First-principles data

compound, symmetry, case, method, remark, result, experimental value
cubic SrTiO3, "Pm-3m, no. 221", -, HSE06, -, calculated bandgap 3.34 eV, "band gap 3.25 eV (perovskite, ellipsometry)"
chalcopyrite AgInSe2, -, "Cr replacing In (CrIn), 1 in 8", LC-ωPBE, -, net spin magnetic moment per cell 3 μB; max. atomic spin moment ms 3.355 μB, -
Bi2Te3-type In2Te3, "R-3m, no. 166", -, rev-vdW-DF2, -, average volume per atom 30.8 Å^3/atom, In2Te3 (F-43m): volume 35.18 Å³/atom (diffraction)
Li3Al2GaS6, "Cm, no. 8", -, vdW-DF3-opt1, -, average volume per atom 17.3 Å^3/atom, -
CuGeAsSe(11-20) surface, "R3m, no. 160", 3.9 Å film, BEEF-vdW, doubtful: it includes the strain energy of another functional's geometry, surface energy σ 0.38 J/m^2, -
TiVN(100) surface, "P4/nmm, no. 129", 6.0 Å film, PBEsol+DMFT, -, largest screened d-shell local moment in the paramagnetic phase 0.818 μB; maximum instantaneous local moment of a d shell 2.137 μB; quasiparticle mass enhancement 1.575, -
MgMnF4(010) surface, "C2/c, no. 15", 10.8 Å film, HISS, -, magnetic moment 0.83 μ_B/atom, -
InGa4AsSb4, "Cm, no. 8", "neutral As-on-Ga antisite defect (AsGa) (site 4 of 4), 30-atom cell, from the pure elements", HSE06, doubtful: it includes the strain energy of another functional's geometry, formation enthalpy 1.74 eV, -
2H-TaSe2, "P6_3/mmc, no. 194", "Zr replacing Ta (ZrTa), 4.17% Zr", TM, "doubtful: the cells may differ in a second way, such as a distortion that only some of them made, so their differences needn't come from the stated change", electronic density of states near the Fermi level (within about 0.4 eV) 0.594 states/eV per atom, -
Mg2Cd2Zn3O7, "R3m, no. 160", "neutral Mg-site vacancy (VMg) (site 1 of 2), 42-atom cell", r²SCAN, "doubtful: the moment doesn't fit the electron count, so bands are partly filled on this k-mesh", calculated maximum bandgap in the neighbourhood of the Fermi energy 0.779 eV; calculated electronic gap between occupied and empty levels 0.000 eV, -
ZrPtGa2(001) surface, "Pnma, no. 62", 4.9 Å film, PBEsol, -, electronic density of states near the Fermi level (within about 0.2 eV) 0.583 states/eV per atom, -
ScSnO2, R-3m, "(11-20) surface, 4.8 Å film", PBEsol, -, electronic density of states near the Fermi level (within about 0.2 eV) 0.174 states/eV per atom, -
ZrTaNb, "Cm, no. 8", -, r²SCAN, -, electronic density of states near the Fermi level (within about 0.4 eV) 1.284 states/eV per atom, -
Mg2LaAg, "F-43m, no. 216", "K replacing La (KLa), 1 in 8", LDA, doubtful: it includes the strain energy of another functional's geometry, substitutional energy 1.91 eV, -
La2Pd4Pt2Ga, "C2/m, no. 12", -, MACE-MPA-0 (machine-learned potential), -, average volume per atom 19.5 Å^3/atom, -
α-Sn, Fd-3m, "Rh substituting for Sn, 1 in 32", PBEsol, -, substitutional energy 0.98 eV, -
Fe4Rh5Zn, P4/mmm, "(110) surface, 8.4 Å film", PBEsol, -, magnetic moment 1.70 μ_B/atom, -
V2Pt9Ag, "P4/mmm, no. 123", "Au replacing Pt (Au_{Pt}) (site 1 of 4), 1 in 18", r²SCAN, -, electronic density of states near the Fermi level (within about 0.4 eV) 0.819 states/eV per atom; spin polarisation near the Fermi level 29.25 %; max. atomic spin moment ms 1.365 μB, -
MoAl5, "C2/c, no. 15", "Fe replacing Al (FeAl) (next to 9 Al and 3 Mo), 1 in 30", PBEsol, -, electronic density of states near the Fermi level (within about 0.4 eV) 0.273 states/eV per atom; spin polarisation near the Fermi level -15.67 %; net spin magnetic moment per cell 2.614 μB; max. atomic spin moment ms 2.110 μB, -
Zn4C4PN7, P1, -, HSE06, -, average distance between each P atom and its closest neighbour 1.667 Å, -
Hf3NbCN2, "I4mm, no. 107", "W replacing Hf (WHf) (4-fold site), 1 in 15", PBEsol, -, substitutional energy 1.61 eV, -
LaNiGe3(100) surface, "I4mm, no. 107", 4.4 Å film, r²SCAN, -, vacuum work function 4.22 eV, -
YGe, Pnma, "(100) surface, 11.8 Å film", HSE06, -, electronic density of states near the Fermi level (within about 0.2 eV) 0.535 states/eV per atom, -
FeVO4-IV(001) surface, -, 4.8 Å film, PBEsol+U, not the ground state, magnetic moment 0.83 μ_B/atom, -